Calculated properties

[PBE] calcite-type vanadium borate (R-3c): magnetic moment = 0.4 μB per atom; vs experiment: net moment 0.362 μB/atom (from static magnetisation)
[PW91] AgNiMn₂(110) surface (P4/mmm), 8.1 Å film: magnetic moment = 2.2 μB per atom